Q: What does DD-RSH-CAM give for Rb2CdGeS4 (I-4)?
A: The calculated electronic band gap is 4.18 eV.

Task: estimate the DFT-r2SCAN result for Mo (Pm-3n).
Answer: D_calc 9.992 g/cm³, mean distance to the closest neighbouring atom 2.591 Å, a 5.034 Å and mean distance between the Mo site and its first-shell neighbors 2.900 Å
In the lab, Mo (Im-3m) shows a density of 10.22 g/cm³ (>99% pure).

Q: What does vdW-DF-C09 give for monoclinic Hf2SnTe3H6 (Cm, No. 8)?
A: The average DOS within approximately ±0.4 eV of the Fermi level is 0.338 states/eV per atom.

Task: estimate the r²SCAN+rVV10 result for η-Mn3N2 (I4/mmm, No. 139) (-1.5% equibiaxial strain in (001)).
Answer: volume per atom 10.2 Å^3/atom

Task: estimate the DFT-PBEsol result for tetragonal SrMoS4 (I4_1/a, No. 88) (remark: without LO-TO splitting).
Answer: highest-frequency Γ mode without LO–TO splitting 489 cm⁻¹

Q: What does r²SCAN+D3(BJ) give for monoclinic HfTiTe4 (P2/m, No. 10) (at a pressure of 3 GPa) (remark: without LO-TO splitting)?
A: The highest-frequency Γ mode without LO–TO splitting is 263 cm⁻¹.

Task: estimate the PET-OMAD-S (machine-learned potential) result for ilmenite-type MgGeO3.
Answer: volume per atom 9.8 Å^3/atom
In the lab, it shows a volume of 9.67 Å³/atom (diffraction).

Q: What does DFT-HSE06 give for orthorhombic KCN (Pnma, No. 62)?
A: The volume per atom is 39.6 Å^3/atom.